{"formula": "SnSe2", "sg": "I-42d", "xc": "HSE06", "calculated E_g^dir [eV]": 2.02, "calculated SOC-corrected band gap [eV]": 1.93, "lab value": "SnSe2 (CdI2 type, P-3m1): smallest direct gap = 1.97 eV (single crystal, 77 K, allowed direct transitions, optical absorption edge), band gap = 1.03 eV (single crystal, 77 K, indirect, forbidden transitions, phonon energy ignored, optical absorption edge)"}
{"formula": "SrBa3NaSiS4", "sg": "I-4", "xc": "HSE06", "calculated E_g^dir [eV]": 2.14, "calculated SOC-corrected band gap [eV]": 2.06}
{"formula": "NaRbGe2O5", "sg": "P2_1/c", "xc": "r2SCANh", "calculated E_g^dir [eV]": 4.75, "calculated SOC-corrected band gap [eV]": 4.72, "density [g/cc]": 3.85}
{"formula": "Sr10O26P6", "sg": "P-6", "xc": "HSE06", "calculated E_g^dir [eV]": 4.22}
{"formula": "LuAsO4", "sg": "I41/amd", "xc": "HSE06", "calculated E_g^dir [eV]": 5.98, "calculated SOC-corrected band gap [eV]": 5.98}
{"formula": "PtCdMgO4", "sg": "P1", "xc": "HSE06", "calculated E_g^dir [eV]": 2.68, "calculated SOC-corrected band gap [eV]": 2.61}
{"formula": "magnesium selenide", "sg": "Pm-3n", "xc": "HSE06", "calculated E_g^dir [eV]": 3.36, "calculated SOC-corrected band gap [eV]": 3.31, "lab value": "MgSe (zinc blende, F-43m): band gap = 4.05 eV (300 K); MgSe (zincblende, F-43m): band gap = 4.0 eV"}
{"formula": "V3Sc2Ag3O12", "sg": "Ia-3d", "xc": "HSE06", "calculated E_g^dir [eV]": 3.79}
{"formula": "palladium dioxide", "sg": "P-3m1", "xc": "HSE06", "calculated E_g^dir [eV]": 2.88}
{"formula": "beryllium silicate", "sg": "P-1", "xc": "HSE06", "calculated E_g^dir [eV]": 7.14, "lab value": "Be2SiO4 (R-3): band gap = 8.5 eV (single crystal, 300 K, estimate from VUV reflection and luminescence excitation spectra)"}
{"formula": "AlAgSeS", "sg": "Pna2_1", "xc": "HSE06", "calculated E_g^dir [eV]": 2.87, "calculated SOC-corrected band gap [eV]": 2.85}
{"formula": "In4Se5S", "sg": "Imma", "xc": "HSE06", "calculated E_g^dir [eV]": 1.24}